Calculated properties

| formula | symmetry | case | theory | remark | result | experimental value |
|---|---|---|---|---|---|---|
| Cd₂TeS | R3m, rhombohedral | - | r²SCAN+rVV10 | - | me* (∥ ab) 0.12 m_e; electron effective mass along [001] 0.14 m_e | - |
| CoPdPt₄ | P4/mmm, tetragonal | - | r2SCAN meta-GGA | metallic, and in good metals electrons carry most of the heat | Pugh's ductility index (B/G) 2.91; vl 4.44 km/s; transverse acoustic velocity 2.16 km/s; average sound velocity 2.42 km/s; Debye characteristic temperature 295 K; theoretical minimum κL 0.82 W m⁻¹ K⁻¹ | - |
| CaAlSiN₃ | P2₁, monoclinic | - | r2SCAN meta-GGA | - | electron effective mass m* 1.10 m_e | - |
| Er3NiSi3 | C2/m | - | r2SCAN meta-GGA | - | mean interband ε″ (800–2500 nm) 29 | - |
| MgIn₂Sn | P4mm, tetragonal | Sn-119 Mossbauer data | r2SCAN meta-GGA | - | Sn IS vs. CaSnO₃ or SnO₂ 2.66 mm/s; quadrupole splitting ΔEQ of Sn 0.31 mm/s; electric field gradient Vzz at Sn -3.70 ×10²¹ V/m²; asymmetry parameter of the electric field gradient at Sn 0.00 | - |
| Sr₃Pt₄Zn₇ | C2/m, monoclinic | - | r2SCAN meta-GGA | - | elastic stiffness constant C11 100 GPa; elastic stiffness constant C12 58.6 GPa; elastic stiffness constant C13 40.2 GPa; elastic stiffness constant C22 111 GPa; elastic stiffness constant C23 62.6 GPa; elastic stiffness constant C33 112 GPa | - |
| Ca2MgZn3Ga4 | P-4m2 | - | r2SCAN meta-GGA | - | reflectivity at 450 nm 58 %; reflectivity at 550 nm 58 %; reflectivity at 633 nm 60 %; reflectivity at 650 nm 61 % | - |
| Sr₃Mn₂RuO₉ | P3̄m1, trigonal | - | r²SCAN+U | - | mean interband ε″ (800–2500 nm) 5.0 | - |
| KHgInCl₆ | P3̄1c, trigonal | - | r²SCAN+rVV10 | - | ΔHf -1.45 eV atom⁻¹ | - |
| YMg4Zn2 | Cmmm | - | r2SCAN meta-GGA | - | elastic stiffness constant C11 109 GPa; elastic stiffness constant C12 8.5 GPa; elastic stiffness constant C13 44.3 GPa; elastic stiffness constant C22 102 GPa; elastic stiffness constant C23 50.2 GPa; elastic stiffness constant C33 54.6 GPa | - |
| Ta₂IrPd | P4/mmm, tetragonal | - | r2SCAN meta-GGA | - | 5d orbital population per Ta atom (occupied states) 4.0; barycentre of the filled part of the Ta 5d band referenced to the Fermi energy -2.68 eV; 5d orbital population per Ir atom (occupied states) 7.8; barycentre of the filled part of the Ir 5d band referenced to the Fermi energy -3.60 eV; 4d orbital population per Pd atom (occupied states) 9.1; barycentre of the filled part of the Pd 4d band referenced to the Fermi energy -3.90 eV | - |
| CaAu6Zn6 | Immm | - | r2SCAN meta-GGA | - | V/N 16.7 Å³/atom | - |
| Mg₁₄AgGa | Amm2, orthorhombic | - | r2SCAN meta-GGA | - | average QTAIM charge of Ag -2.54 e; average QTAIM charge of Ga -2.35 e | - |
| Y₃AgIn₃Ge₂ | P6̄2m, hexagonal | - | r2SCAN meta-GGA | - | average QTAIM charge of Y 1.59 e; average QTAIM charge of Ag -0.89 e; average QTAIM charge of In -0.28 e; average QTAIM charge of Ge -1.53 e | - |
| Ti₃Ni₂Ir₂ | C2/m, monoclinic | - | r2SCAN meta-GGA | - | average atomic basin volume of titanium from Bader analysis 9.3 Å3; average atomic basin volume of nickel from Bader analysis 13.7 Å3; average atomic basin volume of iridium from Bader analysis 20.5 Å3 | - |
| ZrMoSi | Pnma, orthorhombic | - | r2SCAN meta-GGA | - | free-carrier plasma frequency 2.96 eV; square root of the mean-square Fermi velocity 3.61 ×10⁵ m/s; ρ·λ 21.9 ×10⁻¹⁶ Ω m²; lowest plasma frequency ωp 2.55 eV; plasma frequency along the direction where it is highest 3.28 eV; resistivity–mean free path product along the best axis 18.3 ×10⁻¹⁶ Ω m² | - |
| CaMgAuIn | C2/m, monoclinic | - | r2SCAN meta-GGA | - | electric field gradient Vzz at Ca 2.49 ×10²¹ V/m²; asymmetry parameter of the electric field gradient at Ca 0.57; unsigned quadrupole coupling constant (QCC) of Ca 2.45 MHz; highest nuclear quadrupole resonance frequency of calcium 0.508 MHz; electric field gradient Vzz at Mg 1.28 ×10²¹ V/m²; asymmetry parameter of the electric field gradient at Mg 0.54 | - |
| Na₃Cd₂OsO₆ | C2/m, monoclinic | - | r2SCAN meta-GGA | - | average spin moment per Os atom including induced moments 2.88 Bohr magnetons | - |
| C₁₁H₁₃CuNO₆ | P2₁, monoclinic | - | r²SCAN+rVV10 | - | m*_DOS (electrons) 5.8 m_e; Nc at 300 K 3.5e+20 per cm³; CB1–CB2 separation within the CBM spin channel 0.00 eV; energy of the opposite-spin conduction band minimum above the CBM 2.00 eV; hole effective mass mp* 18 m_e; hole DOS effective mass 11 m_e | - |
| VO2(M2) | C2/m | - | HSE06 hybrid DFT | - | calculated energy band gap 1.87 eV | band gap = 0.6 eV (give or take 0.1, in a phase that strain holds, at an unstated temperature, by infrared spectroscopy and ellipsometry, on a twinned crystal) |
| Zn₃Al₂ | Fddd, orthorhombic | - | r2SCAN meta-GGA | - | average atomic basin volume of zinc from Bader analysis 16.6 Å3; average atomic basin volume of aluminum from Bader analysis 13.8 Å3 | - |
| 6H-RbMnCl₃ | - | - | r²SCAN+U+rVV10 shifted to the HSE06 gap | - | direct absorption onset at α = 1 μm⁻¹ 5.53 eV; calculated absorption onset relative to the band gap 0.02 eV; direct absorption onset at α = 10 μm⁻¹ 5.68 eV; direct absorption coefficient at 589 nm 0.00 per μm; theoretical maximum power conversion efficiency of a 0.5 μm thick solar cell from direct absorption 0.0 % | - |
| Tl₂LaCu₃F₁₂ | P1̄, triclinic | - | r²SCAN+U | - | net μ_spin (SOC) 2.00 μB per formula unit | - |
| monoclinic celsian BaAl₂Si₂O₈ | - | - | r2SCAN meta-GGA | - | electron effective mass m* 0.48 m_e | - |
| BaGeS₃ | C2/m, monoclinic | - | r²SCAN+rVV10 | - | elastic stiffness constant C11 38.6 GPa; elastic stiffness constant C12 22.3 GPa; elastic stiffness constant C13 31.5 GPa; elastic stiffness constant C22 85.0 GPa; elastic stiffness constant C23 30.1 GPa; elastic stiffness constant C33 52.3 GPa | - |
| Mg₂NiAu | P4/mmm, tetragonal | - | r2SCAN meta-GGA | - | density of states at the Fermi energy 0.43 per eV per atom | - |
| PdPt₂Te₄ | C2/m, monoclinic | - | r2SCAN meta-GGA | - | absorption cross section per particle volume (C_abs/V) for a small sphere immersed in water, 400 to 700 nm 24 μm²/μm³; absorption cross section per particle volume (C_abs/V) for a small sphere immersed in water, 700 to 1350 nm 4.0 μm²/μm³ | - |
| LaRu2Sn2 | I4/mmm | - | r2SCAN meta-GGA | - | shear modulus G 39.3 GPa; E-modulus 105 GPa; lateral contraction ratio ν 0.34; ρ 8.61 g cm⁻³; bulk modulus (K) 110 GPa; AU 0.38 | - |
| MgPt₂B | P6₂22, hexagonal | - | r2SCAN meta-GGA | - | unscreened Drude plasma energy 4.60 eV; first (lowest) plasmon energy 16.24 eV; localised surface plasmon Q factor (−ε1/ε2) for 633 nm light 0.31; solar absorptivity of the opaque material 41 %; VLT (10 nm film) 34 %; bandwidth of hyperbolic dispersion 0.00 eV | - |
| Tb₇MnI₁₂ | R3̄, rhombohedral | - | r²SCAN+rVV10 | - | me* (∥ ab) 5.2 m_e; electron effective mass along [001] 2.5 m_e | - |
| Sc₆C₂Sb₃ | I4/mmm, tetragonal | - | r2SCAN meta-GGA | - | Re(ε) at 633 nm 11; optical dielectric constant (imaginary part, 633 nm) 11 | - |
| Cs2AgRuCl6 | Fm-3m | - | r²SCAN+rVV10 | - | 3p orbital population per Cl atom (occupied states) 5.5; band center ε_3p − E_VBM of occupied Cl states -3.20 eV | - |